- WC-type molybdenum mononitride, +2.25% shear strain between [1-100] and [11-20]: HSE06 (remark: without LO-TO splitting) highest zone-center phonon 526 cm-1
- orthorhombic AuCuS (Cmcm, no. 63): PBEsol (remark: without LO-TO splitting) highest zone-center phonon 350 cm-1
- tetragonal Ti<sub>5</sub>Cr (P4/mmm, no. 123): r²SCAN (remark: without LO-TO splitting) highest zone-center phonon 262 cm-1
- trigonal TiSnS<sub>4</sub> (P3m1, no. 156): rVV10 (remark: without LO-TO splitting) highest zone-center phonon 351 cm-1
- cubic ZrMnCoGe (F-43m, no. 216), -3% biaxial strain in the (001) plane: PBEsol (remark: without LO-TO splitting) highest zone-center phonon 265 cm-1
- hexagonal niobium monoselenide (P6<sub>3</sub>/mmc, no. 194): PET-MAD-S 1.6 (machine-learned potential) (remark: without LO-TO splitting) highest zone-center phonon 241 cm-1
- orthorhombic Sr<sub>2</sub>MnO<sub>3</sub> (Immm, no. 71), -1% uniaxial strain along [010]: r²SCAN (remark: without LO-TO splitting) highest zone-center phonon 568 cm-1
- monoclinic Bi<sub>2</sub>S<sub>2</sub>Te (C2/m, no. 12), -1.5% uniaxial strain along [100]: HSE06+D3(BJ) (remark: without LO-TO splitting) highest zone-center phonon 261 cm-1
- rhombohedral BaGa (R-3m, no. 166), -3% uniaxial strain along [11-20]: PET-OMat-S (machine-learned potential) (remark: without LO-TO splitting) highest zone-center phonon 209 cm-1
- orthorhombic TiSSe (Pmn2<sub>1</sub>, no. 31): rVV10 (remark: without LO-TO splitting) highest zone-center phonon 344 cm-1
- trigonal ordered Mg<sub>0.5</sub>Hg<sub>0.5</sub>S<sub>0.75</sub>Se<sub>0.25</sub> (P3m1, no. 156): PBEsol (remark: without LO-TO splitting) highest zone-center phonon 349 cm-1
- t-selenium, -3% biaxial strain in the (10-10) plane: r2SCAN+D3(BJ) (remark: without LO-TO splitting) highest zone-center phonon 241 cm-1 [lab value: unstrained Se (trigonal selenium, P3121): highest zone-centre phonon 237 cm⁻¹ (single crystal, A1, Raman)]
- tetragonal CrCu<sub>3</sub>As<sub>2</sub> (P-4m2, no. 115): HSE06 (remark: without LO-TO splitting) highest zone-center phonon 265 cm-1
- tetragonal FePt<sub>2</sub>Sb (I4/mmm, no. 139), on the lattice of FeRh2Sb: SevenNet-l3i5 (machine-learned potential) (remark: without LO-TO splitting) highest zone-center phonon 221 cm-1
- orthorhombic TiNb<sub>2</sub>Mo<sub>3</sub> (Cmmm, no. 65): r²SCAN (remark: without LO-TO splitting) highest zone-center phonon 267 cm-1
- WSe3 (Im-3), -3% biaxial strain in the (001) plane, other dimensions held: r²SCAN (remark: without LO-TO splitting) highest zone-center phonon 296 cm-1
- rhombohedral AgI<sub>3</sub> (R-3m, no. 166): vdW-DF-cx (remark: doubtful: it relaxed to a cell whose proportions differ from the given one's by over 8%; without LO-TO splitting) highest zone-center phonon 133 cm-1
- orthorhombic Rb<sub>2</sub>InBi (Cmcm, no. 63): MACE-MPA-0 (machine-learned potential) (remark: without LO-TO splitting) highest zone-center phonon 73 cm-1
- 4H-germanium, -2.4% uniaxial strain along [11-20]: LDA (remark: without LO-TO splitting) highest zone-center phonon 295 cm-1 [lab value: unstrained Ge (Fd-3m): highest zone-centre phonon 301 cm⁻¹ (Raman spectroscopy)]
- orthorhombic Cu<sub>2</sub>HgGeS<sub>2</sub>Te<sub>2</sub> (Fmm2, no. 42): PBEsol (remark: without LO-TO splitting) highest zone-center phonon 306 cm-1
- zinc-blende ZnS, +1.6% biaxial strain in the (110) plane, other dimensions held: Stillinger-Weber (force field) (remark: without LO-TO splitting) highest zone-center phonon 461 cm-1 [lab value: unstrained ZnS (F-43m): highest zone-centre phonon 277.5 cm⁻¹ (16 K, Raman scattering)]
- triclinic ordered In<sub>2</sub>STe<sub>1.5</sub>Se<sub>0.5</sub> (P1, no. 1), -2% biaxial strain in the (010) plane: HSE06 (remark: without LO-TO splitting) highest zone-center phonon 344 cm-1
- cubic TiNiCuAl (F-43m, no. 216), +1% biaxial strain in the (001) plane, other dimensions held: PBEsol (remark: without LO-TO splitting) highest zone-center phonon 306 cm-1
- hexagonal barium disilicide (P6/mmm, no. 191), -3% biaxial strain in the (11-20) plane: r²SCAN (remark: doubtful: the k-mesh, or the interpolation on it, may be too coarse; without LO-TO splitting) highest zone-center phonon 442 cm-1 [lab value: BaSi2 (orthorhombic, Pnma): highest zone-centre phonon 486 cm⁻¹ (film, Raman microscopy)]
- monoclinic ordered Ga<sub>0.25</sub>In<sub>0.75</sub>As (P2/m, no. 10), at 1.5 GPa: PET-OMAD-S (machine-learned potential) (remark: without LO-TO splitting) highest zone-center phonon 196 cm-1
- Cs4Na2PAs (P-6m2): HSE06 (remark: doubtful: it relaxed to a cell whose proportions differ from the given one's by over 8%; without LO-TO splitting) highest zone-center phonon 168 cm-1
- SeOF2 (P1), at 3 GPa: r2SCAN+D3(BJ) (remark: without LO-TO splitting) highest zone-center phonon 1004 cm-1
- trigonal ordered CaAuP<sub>0.5</sub>Sb<sub>0.5</sub> (P3m1, no. 156), at 4 GPa: MACE-MPA-0 (machine-learned potential) (remark: without LO-TO splitting) highest zone-center phonon 212 cm-1
- AlB2-type calcium disilicide (P6/mmm, no. 191), at 10 GPa: HISS (remark: without LO-TO splitting) highest zone-center phonon 523 cm-1 [lab value: CaSi2 (layered Zintl phase, R-3m) at ambient pressure: highest zone-centre phonon 415 cm⁻¹ (powder, Raman spectroscopy)]
- hexagonal TiSi<sub>2</sub>C<sub>3</sub> (P6<sub>3</sub>mc, no. 186): PET-MAD-S 1.6 (machine-learned potential) (remark: without LO-TO splitting) highest zone-center phonon 866 cm-1
- Ba2CuO3 (Immm), +0.5% uniaxial strain along [001]: PBEsol (remark: without LO-TO splitting) highest zone-center phonon 462 cm-1
- rhombohedral cesium tribromide (R-3m, no. 166): r²SCAN (remark: without LO-TO splitting) highest zone-center phonon 169 cm-1